* BiRh3Hf3Sb2 (No. 156): hybrid DFT (HSE06) calculated minimum direct band gap 1.67 eV
* LuLi3I6 (No. 162): hybrid DFT (HSE06) calculated minimum direct band gap 4.44 eV
* Be2BaP2 (No. 139): hybrid DFT (HSE06) calculated minimum direct band gap 0.90 eV, density ρ 4.04 g/cm³, energy relative to the most stable decomposition products -200 meV atom⁻¹
* GaCsO2 (No. 227): hybrid DFT (HSE06) calculated minimum direct band gap 4.84 eV
* ThBa3Se7 (No. 44): hybrid DFT (HSE06) calculated minimum direct band gap 1.78 eV
* BaWO4 (Cmcm): hybrid DFT (HSE06) calculated minimum direct band gap 6.28 eV
* PbFr2F4 (No. 227): hybrid DFT (HSE06) calculated minimum direct band gap 5.61 eV
* KF·2H2O (No. 99): r2SCAN+rVV10 calculated minimum direct band gap 6.66 eV
* HfI3 (P-62m): hybrid DFT (HSE06) calculated minimum direct band gap 1.07 eV, density ρ 5.06 g/cm³, energy relative to the most stable decomposition products -47 meV atom⁻¹
* KTaSe3 (R3m): hybrid DFT (HSE06) calculated minimum direct band gap 1.71 eV
* MgS (magnesium sulphide) (No. 216): hybrid DFT (HSE06) calculated minimum direct band gap 4.53 eV
* Li5AlSe4 (P21/m): DFT (PBE) calculated minimum direct band gap 2.85 eV [experimental value: band gap = 3.65 eV (monoclinic Li5GaS4-type, powder, diffuse reflectance spectroscopy)]
* ordered In0.5Al0.5P (No. 8): HSEsol calculated minimum direct band gap 2.49 eV, density ρ 3.77 g/cm³, energy relative to the most stable decomposition products 6 meV atom⁻¹ [experimental value: In0.5Al0.5P (alloy, F-43m): smallest direct gap = 2.61 eV (film, 6e+17 carriers per cm³, p-type cladding layer in laser structure, photoreflectance)]
* TaRbBr6 (No. 216): HSEsol calculated minimum direct band gap 2.84 eV, calculated E_g (with SOC) 2.67 eV, density ρ 4.24 g/cm³, energy relative to the most stable decomposition products -37 meV atom⁻¹
* Na2SnF6 (Fddd): hybrid DFT (HSE06) calculated minimum direct band gap 7.47 eV
* Zn2GaSbN4 (Pc): hybrid DFT (HSE06) calculated minimum direct band gap 2.05 eV